Calculated properties

[r²SCAN+D4] rock-salt zinc monoxide (space group Fm-3m, cubic), -1% uniaxial strain along [111] (remark: without LO-TO splitting): highest-frequency Γ mode without LO–TO splitting = 252 1/cm; vs observed: ZnO (P63mc): highest zone-centre phonon 552 cm⁻¹ (the silent B1 mode, at 10 K, by inelastic neutron scattering, on a single crystal)
[WC] Ti6Zn2AlIn3 (space group I4mm): electronic density of states near the Fermi level (within about 0.4 eV) = 0.930 states/eV per atom
[r²SCAN] AgHg2InSeS3 (space group Cm): average distance between S and its 4 nearest neighbours = 2.546 Å, average distance between Se and its 4 nearest neighbours = 2.652 Å
[optB86b-vdW] Ir1 Sn2 (space group P4_2/mnm, tetragonal): electronic density of states near the Fermi level (within about 0.2 eV) = 0.352 states/eV per atom, energy relative to the Fm-3m phase = 101.4 meV atom⁻¹